Nd2SbO2 (I4/mmm), (110) plane strained biaxially by -1% | PBE | spin polarisation of the electronic states near the Fermi level: 91.12 % | largest local spin magnetic moment μ_spin: 2.888 μ_B | average in-plane stress (tensile positive): -1.160 GPa
Cd4SSe3 (P4/mmm) | optB88-vdW | N(EF): 0.176 states/eV per atom
Cd4SeTe3 (Pmm2), -4.5% biaxial strain in the (100) plane, other dimensions held | HSE06@PBE | theoretical lowest direct bandgap: 1.369 eV
Li2BiAsF12 (P-1), uniaxially strained by -0.5% along [001] | SevenNet-l3i5 (machine-learned potential) | volume: 13.8 Å³ per atom
Sn3Si3N8 (Pm), +2.4% biaxial strain in the (010) plane, other dimensions held | r2SCAN | average nearest-neighbour interatomic distance: 1.835 Å | minimum first-shell distance around N: 1.736 Å | maximum distance from N to its first-shell neighbors: 2.026 Å
Pd2PtNi5 (P4/mmm), on the lattice of Mn2PtNi5 | PBEsol | average nearest-neighbour interatomic distance: 2.492 Å | average Pd-site bond length (12 nearest neighbors): 2.532 Å
ZrTaSiGe (Pmm2) | PW91 | theoretical E_gap: 0.00 eV
LaAgOS (I-4m2) | PBEsol | volume: 19.8 Å³ per atom [experimental value: LaAgOS (P4/nmm): volume 18.53 Å³/atom (diffraction)]
LaYO3 (P3m1), +1.5% uniaxial deformation along [0001], cell otherwise fixed | SCAN | hole eff. mass (directional harmonic avg.): 1.201 m_0 | E_strained − E_unstrained: 1.301 meV/atom | uniaxial stress σ (positive in tension): 2.282 GPa
ZnTe (P6_422) | PET-OMat-S (machine-learned potential) | Debye temperature from elastic wave velocities: 231.4 K [experimental value: ZnTe (F-43m): Debye temperature 225.3 K (from elastic constants, ultrasonic elastic constants at low temperature)]
Li2MnF6 (P42/mnm), -2.4% biaxial strain in the (001) plane, other dimensions held | PBEsol | magnetic moment per atom: 0.33 μ_B/atom
MnW2Si (Fm-3m) | LAK (remark: not the ground state; doubtful: it includes the strain energy of another functional's geometry) | formation energy from the elements: 0.24 eV atom⁻¹